DFT results

[optB88-vdW] HfCl4 (P2/c, monoclinic): compression modulus = 18 GPa
[HSE06@PBE] Mg4AsBr3Cl2 (P31m, trigonal), neutral Br_Cl, supercell of 30 atoms: calculated widest band gap in the vicinity of the Fermi level = 3.022 eV, calculated energy separation between the highest filled and lowest empty states = 3.022 eV
[RPBE] TiZrHf2O8 (C222, orthorhombic), N_O (next to 1 Hf, 1 Ti and 1 Zr), 1 out of 32: total spin magnetic moment of the cell = 1 μB, largest on-site spin moment = 0.676 μB
[rev-vdW-DF2] graphite (C) (P63/mmc, hexagonal), atomically thin sheet, 2 layers thick: WF = 4.45 eV [experiment: C (graphene, P63/mmc): work function 4.34 eV (monolayer, film)]
[SCAN] ZrPtGe2 (Pmn21), (100) surface, 8.2 Å film: WF = 4.20 eV
[DFT-PBEsol] ScAuGe (P63mc), (11-20) surface, 4.3 Å film (remark: doubtful: the cells may differ in a second way, such as a distortion that only some of them made, so their differences needn't come from the stated change): γ_surf = 1.39 J/m^2
[TPSS] kyanite (Al2SiO5), Pb_Al (site 3 of 4), 1 out of 8 (remark: doubtful: the moment doesn't fit the electron count, so bands are partly filled on this k-mesh): calculated widest band gap in the vicinity of the Fermi level = 3.097 eV, calculated energy separation between the highest filled and lowest empty states = 0.000 eV [experiment: undoped Al2SiO5 (kyanite, P-1): band gap 9.4 eV (300 K, normal-incidence specular reflectance)]
[PBE+D3(BJ)] NiBNBi (P4/nmm, tetragonal), atomically thin sheet, 2 layers thick: cleaving energy = 0.89 J/m^2